DFT results

| Compound | Space group | measured | Theory | Mean atomic volume [Å³ per atom] |
|---|---|---|---|---|
| α-BaZn₂P₂ | - | BaZn2P2 (I4/mmm): volume = 21.37 Å³/atom (diffraction) | r²SCAN | 21.2 |
| monoclinic Ag₂CdSiTe₂Se₂ | C2, no. 5 | - | r2SCAN+rVV10 | 28.1 |
| trigonal Mg₂Al₂Se₅ | P3̄m1, no. 164 | - | r2SCAN+rVV10 | 23.1 |
| Sc10Sb3Te3 | P-62m | - | r2SCAN+rVV10 | 22.6 |
| AgSnTe2 | R-3m | - | r2SCAN+rVV10 | 27.2 |
| cubic Ti₆InBi | Pm3̄, no. 200 | - | r²SCAN | 18.7 |
| monoclinic Cu₈Sn₃MoSe₄S₈ | Cm, no. 8 | - | r2SCANh | 20.7 |
| monoclinic TaSe₃ | P2₁/m, no. 11 | - | r2SCAN+rVV10 | 21.9 |